BFe₃Mo₃ (space group Fd-3m); PBE; lattice constant a: 11.12 Å
L12 Al₃Lu (space group Pm-3m), +1% equibiaxial strain in (001); r2SCAN (remark: doubtful); average v_F: 7.642 10⁵ m/s
Al₄InSb₅ (space group R3m), at p = 3 GPa; PBEsol; m_h* (harmonic average over directions): 0.188 m₀
InGaS2 (space group P63mc); LDA; E_form: -0.73 eV/atom
Ga2SbP2As (space group Imm2); PBEsol; DOS within ~0.2 eV of E_F: 0.156 states/eV per atom; Voigt–Reuss–Hill shear modulus: 26.07 GPa; polycrystalline Young's modulus (Hill): 66.69 GPa
L10 PdPt; PBEsol (remark: without LO-TO splitting); ω_max(Γ): 216 1/cm
alpha-HNaO; HSE06@PBE; calculated bandgap energy: 4.91 eV
Ni; PBE; DOS within ~0.2 eV of E_F: 1.696 states/eV per atom; average v_F: 2.758 10⁵ m/s; DOS spin polarization near E_F: -79.49 %; Voigt–Reuss–Hill shear modulus: 93.86 GPa; polycrystalline Young's modulus (Hill): 243.0 GPa; elastic constant C11: 274.3 GPa [experiment: shear modulus = 76 GPa (typical value), Young's modulus = 206 GPa (purity >98%), C11 = 261.2 GPa (0 K)]
Cd₃SeTe₂ (space group I-4m2), at p = 4.5 GPa; bond-order (force field); mean atomic volume: 28.7 Å^3/atom
CdS₂Sn (space group P4mm); rev-vdW-DF2; E_form: -0.37 eV/atom
ScTaMn4 (space group P-6m2); PBEsol; E_form: -0.22 eV/atom
Al₂As₃In (space group P3m1), uniaxial strain ∥ [0001]: +2.4%, transverse dimensions constant; GW (G0W0@PBE); calculated bandgap energy: 1.06 eV
TaW3S8 (space group Pmm2); rev-vdW-DF2; calculated bandgap energy: 0.00 eV
Sc5In2N7 (space group I4/mmm), -1.5% biaxial strain in the (001) plane; PBEsol; lattice constant a: 3.147 Å; c lattice constant: 32.23 Å; ρ_calc: 5.750 g/cm^3; average nearest-neighbor distance: 2.221 Å; shortest In–neighbor distance in the first coordination shell: 2.225 Å; longest In bond length in the first coordination shell: 2.375 Å
MoSSe, isolated sheet, in-plane strain: +4.8%, biaxial; r2SCAN; lowest zone-center optical phonon frequency (negative if imaginary): 113.2 1/cm
CaMg₂Sb₂ (space group P-3m1), +2.4% (10-10) biaxial strain, out-of-plane dimension fixed; PBEsol (remark: without LO-TO splitting); ω_max(Γ): 234 1/cm
HgY (space group Pm-3m), -2% equibiaxial strain in (001); PBEsol; DOS within ~0.2 eV of E_F: 1.141 states/eV per atom; average v_F: 3.259 10⁵ m/s; strain-induced change in total energy: 4.938 meV per atom; average in-plane stress (σ_xx + σ_yy)/2 (tensile > 0): -1.395 GPa
Pt2MnSe3 (space group P-3m1), on the lattice of Pt2HgSe3; LDA; DOS within ~0.4 eV of E_F: 0.383 states/eV per atom; DOS spin polarization near E_F: -50.17 %; max. atomic spin moment m_s: 4.178 μ_B
NbSe2, sheet, +2.4% biaxial strain in its plane; PBEsol; average nearest-neighbor distance: 2.607 Å; thickness d from the bottommost to the topmost atom: 3.290 Å; shortest Nb–neighbor distance in the first coordination shell: 2.607 Å; longest Nb bond length in the first coordination shell: 2.607 Å
CdSSeZn (space group Pmm2); PBEsol (remark: without LO-TO splitting); ω_max(Γ): 270 1/cm
Mg₄N₄V (space group P-43m), -2.4% equibiaxial strain in (001); r2SCAN+rVV10; DOS within ~0.2 eV of E_F: 0.295 states/eV per atom; DOS spin polarization near E_F: 100 %; max. atomic spin moment m_s: 1.075 μ_B
Mo₄N₆WZr (space group P3m1), ε_[1-100] = +1.5%, uniaxial; PBEsol; DOS within ~0.4 eV of E_F: 0.418 states/eV per atom; strain-induced change in total energy: 3.193 meV per atom; applied uniaxial stress (σ > 0 for tension): 6.912 GPa
Ca2FeSbO6 (space group P21/m), +1.5% biaxial strain in the (100) plane; PBE (remark: not the ground state); longest Sb bond length in the first coordination shell: 2.061 Å; strain component in the direction normal to (100): -1.218 %
BaNbPt4 (space group F-43m); PBE; DOS within ~0.2 eV of E_F: 1.173 states/eV per atom
CrO₆ReSr₂ (space group Fm-3m), +1% (001) biaxial strain, out-of-plane dimension fixed; PBE (remark: doubtful); DOS within ~0.2 eV of E_F: 0.262 states/eV per atom; DOS spin polarization near E_F: -99.98 %; max. atomic spin moment m_s: 2.362 μ_B; strain-induced change in total energy: 2.618 meV per atom; average in-plane stress (σ_xx + σ_yy)/2 (tensile > 0): 3.783 GPa
β′-AgZn; PBE; bulk modulus B: 91 GPa
CoAgCuPd (space group P3m1), +0.8% biaxial strain in the (0001) plane; PBE; DOS within ~0.4 eV of E_F: 0.786 states/eV per atom; DOS spin polarization near E_F: -59.31 %; max. atomic spin moment m_s: 1.836 μ_B
AlB3N4 (space group Imm2); GFN1-xTB (tight binding) (remark: doubtful: it relaxed to a cell whose proportions differ from the given one's by over 8%); calculated minimum vertical band gap: 1.405 eV
HgCdSeTe (space group Pmm2); PET-OMat-S (machine-learned potential); mean atomic volume: 33.5 Å^3/atom
Ca3Au3SbPAs (space group P-6); LDA (remark: doubtful: it includes the strain energy of another functional's geometry); E_form: -0.85 eV/atom
TaTe₄W (space group P-6m2); LDA (VWN); DOS within ~0.2 eV of E_F: 0.542 states/eV per atom
GeHfO₈Si₂ (space group Pm), -1.5% equibiaxial strain in (010); PBE0@PBE; calculated minimum vertical band gap: 4.733 eV